{"formula": "1T-HfSe2", "sg": "No. 164", "xc": "optB86b-vdW", "lowest optical phonon at the zone centre (negative if imaginary) [cm⁻¹]": 93.97}
{"formula": "NaFeO2", "sg": "No. 92", "case": "starting from the P212121 structure", "xc": "DFT (PBEsol)", "remark": "not the ground state", "volume [Å³ per atom]": 14.0, "expt.": "NaFeO2 (Pna21): volume = 13.60 Å³/atom (diffraction)"}
{"formula": "Ga3AlO6", "sg": "No. 148", "xc": "DFT (PBE)", "remark": "doubtful: it includes the strain energy of another functional's geometry", "energy relative to the R3 order [meV/atom]": 1.849}
{"formula": "Al2AsSb", "sg": "No. 156", "xc": "PET-MAD-S 1.6 (machine-learned potential)", "formation energy [eV per atom]": -0.39}
{"formula": "c-BAs", "case": "[001]–[110] shear strain: +3.38%", "xc": "GW (G0W0@PBE)", "calculated band gap [eV]": 1.57, "expt.": "unstrained BAs (zincblende, F-43m): band gap = 1.82 eV"}
{"formula": "Y3InC", "sg": "Pm-3m", "case": "-1.2% biaxial strain in the (110) plane", "xc": "DFT (PBEsol)", "lowest optical phonon at the zone centre (negative if imaginary) [cm⁻¹]": 97.05}
{"formula": "Sr2OsH6", "sg": "No. 225", "xc": "PET-OMAD-S (machine-learned potential)", "volume [Å³ per atom]": 11.9}
{"formula": "In7P5As2", "sg": "No. 5", "case": "C2 atomic arrangement with 52% mixed pairs", "xc": "PET-OMAD-S (machine-learned potential)", "energy relative to the C2 order with 48% unlike pairs [meV/atom]": -0.437}
{"formula": "Na5LiF6", "sg": "No. 12", "case": "under uniaxial strain of -1.5% in the [100] direction", "xc": "DFT (PBEsol)", "hole mass (harmonic mean over directions) [m_e]": 2.442, "energy relative to the unstrained cell [meV/atom]": 0.697, "uniaxial stress, positive in tension [GPa]": -1.264}
{"formula": "PdAu2In3", "sg": "No. 160", "xc": "PET-OMat-S (machine-learned potential)", "remark": "without LO-TO splitting", "highest zone-center phonon [cm⁻¹]": 157}
{"formula": "HfTiO4", "sg": "No. 7", "xc": "DFT (PBE)", "volume [Å³ per atom]": 11.0}
{"formula": "β-MnO2", "sg": "P42/mnm", "case": "+2.25% uniaxial strain along [110]", "xc": "DFT (PBEsol)", "volume [Å³ per atom]": 9.2, "expt.": "unstrained MnO2 (P42/mnm): volume = 9.26 Å³/atom (diffraction)"}
{"formula": "HfSiO4", "sg": "No. 65", "xc": "hybrid DFT (HSE06)", "calculated smallest direct gap [eV]": 3.609}
{"formula": "corundum-type Ga2O3", "xc": "WC", "calculated smallest direct gap [eV]": 2.954, "expt.": "smallest direct gap = 5.3 eV (α (corundum))"}
{"formula": "BaCaGe2O6", "sg": "No. 123", "xc": "rigid-ion Morse (force field)", "elastic constant C44 [GPa]": 149.4}
{"formula": "zinc-blende TiC", "sg": "F-43m", "xc": "PET-OMAD-S (machine-learned potential)", "shear modulus (Hill average) [GPa]": 50.22, "Young's modulus (Hill average) [GPa]": 136.7, "elastic constant C11 [GPa]": 208.4, "elastic constant C12 [GPa]": 140.9, "elastic constant C44 [GPa]": 65.57, "expt.": "TiC (Fm-3m): shear modulus = 183 GPa (polycrystal, 298 K), Young's modulus = 462 GPa (298 K, average value)"}